According to r2SCAN+rVV10, Reuss's bound at 300 K, bismuth triborate (space group C2) has a bulk modulus (Reuss bound) at 300 K calculated with r²SCAN of 28.7 GPa. In the lab, it shows a bulk modulus of 38 GPa (high-pressure powder XRD).

According to r2SCAN, Reuss's bound at 300 K, TaNiB2 (space group Pnma) has a bulk modulus (Reuss bound) at 300 K calculated with r²SCAN of 290.1 GPa.